Simulation summary

formula; space group; functional; isotropic aggregate VP [km/s]; polycrystalline shear wave velocity [km/s]; elastic Debye temperature θD [K]; lab value
CsKNaAlH6; F-43m; DFT (LDA); 4.572; 2.591; 363.8; -
Sn3Ge5; P-43m; DFT-PBE; 4.111; 2.415; 261.1; -
Ga10P8SbAs; Pm; MACE-MPA-0 (machine-learned potential); 5.381; 2.975; 352.6; -
Li2AlBS4; I-4; DFT-PBE; 6.680; 3.653; 465.7; -
MgO; Fm-3m; PBE+D3(BJ); 9.748; 6.191; 958.1; longitudinal speed of sound = 9.707 km/s (rock salt, 300 K, Hill average of single-crystal elastic constants, ultrasonic pulse), transverse speed of sound = 5.963 km/s (polycrystal, 308 K, ultrasonic interferometry), Debye temperature = 950 K (cubic, single crystal)
B6N3As2P; P31m; PET-OMat-S (machine-learned potential); 9.037; 5.264; 820.6; -
germanium; -; DFT (LDA); 5.153; 3.163; 371.8; longitudinal speed of sound = 5.5 km/s (single crystal), transverse speed of sound = 3.1 km/s (293 K), Debye temperature = 374 K (pure)
MgLaAuAl; F-43m; PET-OMat-S (machine-learned potential); 3.368; 1.405; 166.1; -